Computed values

According to DFT (r2SCAN), BaPCl (Cc) (-3% biaxial strain in the (001) plane, other dimensions held) has an elastic strain energy of 14.45 meV/atom and a mean in-plane stress (negative in compression) of -2.465 GPa.

According to PET-OMat-S+D3(BJ) (machine-learned potential), AlB5N6 (P-62m, No. 189) has a V/N of 9.4 Å^3/atom.

According to DFT (r2SCAN), Cd4Hg2SSe5 (P3m1, No. 156) ([0001] axis strained uniaxially by -0.5%) has an elastic strain energy of 0.162 meV/atom and a uniaxial stress σ (positive in tension) of -0.295 GPa.

At the DFT (PBEsol) level, Be2Mn intermetallic (P63/mmc, No. 194) (biaxial ε_∥ = +0.8%, (0001) plane) shows an a-axis length of 4.159 Å, a cell parameter along the c axis of 6.697 Å, a crystallographic density D_x of 4.831 g/cm³, a mean NN distance of 2.158 Å, a minimum distance from Mn to its nearest neighbors of 2.391 Å and a longest Mn–neighbour distance in the first coordination sphere of 2.537 Å. Measurements on unstrained Be2Mn (MgZn2 type (C14), P63/mmc) find a = 4.23, c = 6.91 Å. Measurements on unstrained Be2Mn (P63/mmc) find a density of 4.494 g/cm³ (X-ray density).

According to PBE+D3, perovskite KMgH3 has a V/N of 13.0 Å^3/atom. When it is measured, the volume is 13.04 Å³/atom (diffraction).

According to AM05, Sc3Al2BN6 (P3m1, No. 156) has a calculated E_gap of 2.67 eV.

At the SCAN level, PdAu intermetallic (I4/mmm, No. 139) (remark: doubtful: the average over energy may be far from the value at the Fermi level itself, and can even change the other way) shows a density of states within about 0.4 eV of the Fermi energy of 0.728 states/eV per atom.

At the WC level, scandium copper selenide (ScCu3Se3) (R-3, No. 148) shows a calculated smallest direct gap of 0.716 eV.

At the DFT (PBE) level, GaSc3N4 (P-43m) (on the lattice of GaY3N4) shows a mean NN distance of 2.198 Å and an avg. NN distance at the Sc site (4 neighbors) of 2.219 Å.

At the DFT (PBE) level, Li2NdIn (Fm-3m) (remark: not the ground state) shows a largest atomic spin magnetic moment of 3.178 μ_B.

According to DFT (r2SCAN), magnesium cadmium oxide (Mg3CdO4) (Pm-3m, No. 221) (-1.5% biaxial (111) strain at constant perpendicular cell length) has an elastic strain energy of 6.831 meV/atom and a mean in-plane stress (negative in compression) of -6.300 GPa.

According to DFT (PBE), cadmium zinc telluride (Cd2ZnTe3) (Imm2, No. 44) ([001] axis strained uniaxially by +1.5%) has an elastic strain energy of 0.697 meV/atom and a uniaxial stress σ (positive in tension) of 0.447 GPa.

According to vdW-DF-C09, RuNi2Cu2 intermetallic (I4/mmm, No. 139) (remark: doubtful: it includes the strain energy of another functional's geometry) has a formation energy of 0.19 eV per atom.

At the DFT (PBE) level, rutile MoO2 (P42/mnm, No. 136) shows a crystallographic density D_x of 6.088 g/cm³, a mean NN distance of 2.013 Å, an a-axis length of 4.670 Å, a cell parameter along the c axis of 3.200 Å and an avg. NN distance at the Mo site (6 neighbors) of 2.041 Å. In experiments on it, a = 4.847, c = 2.814 Å (diffraction). In experiments on MoO2 (P21/c), the density is 6.4 g/cm³ (283 K).

According to DFT (PBEsol), NaYOS (Pmm2) has a bulk modulus B of 33 GPa.

At the DFT (PBE) level, yttrium scandium indium nitride (YScInN3) (P3m1, No. 156) (+3.6% shear deformation between [11-20] and [0001]) (remark: doubtful) shows a m_h* (harmonic average over directions) of 0.516 m0.

According to PBE+D3(BJ), gamma-In2S3 (P-3m1, No. 164) (biaxial ε_∥ = +1%, (0001) plane) has a V/N of 22.8 Å^3/atom. Experimentally, unstrained In2S3 (R-3c) has a volume of 21.83 Å³/atom (diffraction).

According to DFT (PBE), B2 RuTi has a density of states within about 0.2 eV of the Fermi energy of 0.272 states/eV per atom and a mean Fermi speed of 6.330 10⁵ m/s.

At the DFT (LDA) level, tungsten molybdenum selenide (WMo3Se8) (P-6m2, No. 187) (biaxial ε_∥ = +0.5%, (0001) plane) shows a V/N of 19.5 Å^3/atom.

At the DFT (PBE) level, a sheet of Hf4SeS3Te4 shows a calculated E_gap of 0.00 eV.

At the DFT (PBEsol) level, hafnium oxide (HfO2) (Pca21, No. 29) ([100] axis strained uniaxially by -1%) (remark: without LO-TO splitting) shows a top zone-centre optical mode of 738 cm-1. In experiments on unstrained HfO2 (P21/c), the highest zone-centre phonon is 773 cm⁻¹ (Raman scattering).

According to SevenNet-l3i5 (machine-learned potential), pretulite (ScPO4) has a V/N of 10.8 Å^3/atom. Experimentally, ScPO4 (I41/amd) has a volume of 10.50 Å³/atom (diffraction).

According to r²SCAN+D3(BJ)-ATM, Pd7Ga3 intermetallic (C2/m, No. 12) (biaxial ε_∥ = -1%, (001) plane) has a calculated E_gap of 0.00 eV.

According to PET-MAD-S 1.6 (machine-learned potential), KLi2BN2 (I4/mmm, No. 139) has a G_VRH of 32.17 GPa, a modulus of elasticity (Hill average) of 82.09 GPa, a c11 of 97.59 GPa, a c12 of 52.58 GPa, a c13 of 35.30 GPa and a c33 of 108.1 GPa.

At the PET-MAD-S 1.6 (machine-learned potential) level, B2 MgAu (Pm-3m, No. 221) shows a bulk modulus B of 76 GPa.

According to PET-OMAD-S (machine-learned potential), CsCl-type ScAg has a V/N of 19.3 Å^3/atom. In the lab, ScAg (Pm-3m) shows a volume of 19.86 Å³/atom (diffraction).

At the DFT (PBE) level, silver gallium aluminum sulfide (Ag2GaAlS4) (I-4, No. 82) shows a m_e* of 0.18 m0.

At the rev-vdW-DF2 level, NiN6H12O4 (C2/m) (+2.4% uniaxial strain along [010]) shows a V/N of 8.2 Å^3/atom.

According to DFT (PBE), TiWRuCo intermetallic (P4mm, No. 99) has a crystallographic density D_x of 11.62 g/cm³, a mean NN distance of 2.584 Å, an a-axis length of 2.927 Å, a cell parameter along the c axis of 6.533 Å and an avg. NN distance at the W site (14 neighbors) of 2.854 Å.

At the HSE03 level, barium zirconium titanium oxide (Ba2ZrTiO6) (P4mm, No. 99) ([100] axis strained uniaxially by -2%) shows a calculated E_gap of 3.81 eV. In the lab, unstrained Ba2ZrTiO6 (alloy, Pm-3m) shows a band gap of 3.3 eV (diffuse reflectance).

At the DFT (r2SCAN) level, tungsten molybdenum oxide (WMoO6) (P4/mmm, No. 123) shows a calculated smallest direct gap of 0.439 eV.

According to MACE-MPA-0 (machine-learned potential), VF2 (P42/mnm) (-0.5% biaxial strain in the (001) plane) (remark: without LO-TO splitting) has a top zone-centre optical mode of 429 cm-1.